Simulation summary

With vdW-DF-C09, we obtain for CaCu₂Se₂ in P3̄m1 an electron effective mass of 0.12 m_e.

With r2SCAN meta-GGA, we obtain for BaGe₃Si in I4mm a product of resistivity and electron mean free path along the c direction of 21.25 10⁻¹⁶ Ω m².

With PBE0, we obtain for ScGaAl₂N₄ in Cmmm (ε_[100] = +1.2%, uniaxial) a calculated lowest direct band-gap energy E_dir of 4.256 eV.

Calculations on Sr₂La₂NaLiS₂Se₄ in Amm2 with r2SCAN+SOC yield an electron effective mass of 0.58 m_e.

Calculations on PbCdSn2Se4 in P2/m (-1.5% uniaxial strain along [100]) with HSE06 hybrid DFT yield an average volume per atom of 26.5 Å3/atom.

With DFT (PBEsol), we obtain for Mg₄ZnO₅ in Immm a bulk modulus B of 166 GPa.

With GAM, we obtain for SrIrAs in P6₃/mmc an average volume per atom of 24.2 Å3/atom.

With TM, we obtain for Fe3ZnC in Pm-3m a DOS within ~0.4 eV of EF of 0.888 states/eV per atom, a near-EF spin polarization of -41.37 % and a largest local spin magnetic moment μ_spin of 1.507 μ_B.

With optB88-vdW, we obtain for WO2 in C2/c a DOS within ~0.2 eV of EF of 0.357 states/eV per atom.

With mBEEF, we obtain for ZnHg₄S₄Te in I4̄ (remark: doubtful: the gap is so narrow that the bands may be inverted) an electron effective mass of 0.03 m_e.

Calculations on Al2Ru in P4/mmm with r2SCAN-L yield a DOS within ~0.2 eV of EF of 0.193 states/eV per atom.

With r2SCAN-L, we obtain for WVC₂ in Pmm2 a DOS within ~0.2 eV of EF of 0.773 states/eV per atom and a mean Fermi velocity ⟨vF⟩ of 2.838 10⁵ m/s.

Calculations on AuAgSn in P4/nmm with DFT-LDA yield a calculated Eg of 0.00 eV.

Calculations on 21R-silicon carbide in R3m (ε_[11̄00] = +1.2%, uniaxial) with r2SCAN meta-GGA yield an average volume per atom of 10.4 Å3/atom. Experiment gives unstrained SiC (P3m1) a volume of 10.35 Å³/atom (diffraction).

With r2SCAN meta-GGA, we obtain for CsGeF₃ in P2₁/m a formation energy of -2.65 eV per atom.

Calculations on Sc₄S₇O in Cm with r2SCAN meta-GGA yield a formation energy of -1.88 eV per atom.

Calculations on ZnCd2Se3 in P3m1 (-1% uniaxial strain along [0001]) with DFT-LDA yield an average volume per atom of 25.5 Å3/atom.

With HISS, we obtain for HfTiCN in I4₁md a calculated Eg of 0.00 eV.

With PBEsol+SOC, we obtain for ErFe₂Si₂ in I4/mmm (under biaxial strain of +2% in the (001) plane, other dimensions fixed) (remark: doubtful) a DOS within ~0.2 eV of EF of 2.590 states/eV per atom.

With r2SCAN meta-GGA, we obtain for Ag4TeS7 in P1 (remark: doubtful) a directionally averaged hole effective mass (harmonic mean) of 0.829 m_e.

Calculations on Sr₃CaMg₂Se₆ in C2 with r2SCAN meta-GGA (remark: doubtful) yield an electron effective mass of 0.41 m_e.

With SOGGA11, we obtain for MoIr3 in P63/mmc a formation energy of -0.36 eV per atom.

With PET-MAD-S 1.6+D3(BJ) (machine-learned potential), we obtain for wurtzite-derived Mg₂PN₃ an average volume per atom of 10.6 Å3/atom. Measurements on it find a volume of 10.87 Å³/atom (diffraction).

Calculations on GaAl2P3 in I-4m2 (+1% biaxial strain in the (001) plane) with GFN1-xTB (tight binding) yield an average volume per atom of 22.0 Å3/atom.

With r2SCAN meta-GGA, we obtain for Al₂Ga₂P₂AsSb in Pmm2 a calculated Eg of 0.85 eV.

Calculations on Si₃C in Pmn2₁ (-1.5% isotropic strain within the (100) plane) with DFT (PBEsol) yield an average volume per atom of 14.3 Å3/atom.

Calculations on YPtAl in P6̄2m with HSE06 hybrid DFT yield a formation energy of -1.27 eV per atom.

With DFT (PBEsol), we obtain for Ag4SiGeS6 in Cm a lowest optical phonon frequency at Γ (imaginary shown as negative) of 21.79 cm-1.

Calculations on Nb₂Ru in I4/mmm with r2SCAN meta-GGA yield a resistivity–mean free path product in the basal plane of 8.643 10⁻¹⁶ Ω m².

Calculations on In₂Al₃Sb₅ in R3̄m with MGGAC yield a DOS within ~0.2 eV of EF of 0.558 states/eV per atom.

Calculations on Sn₅STe₄ in R3̄m (in the Pb₅STe₄ lattice) with HSE06 hybrid DFT yield a calculated Eg of 0.32 eV.

With PET-OMAD-S (machine-learned potential), we obtain for MgCd₄Se₅ in I4̄ a Voigt–Reuss–Hill shear modulus of 13.97 GPa, a polycrystalline Young's modulus (Hill) of 38.29 GPa, a C11 of 64.36 GPa, a C12 of 39.59 GPa, a C13 of 44.08 GPa and a C33 of 59.63 GPa.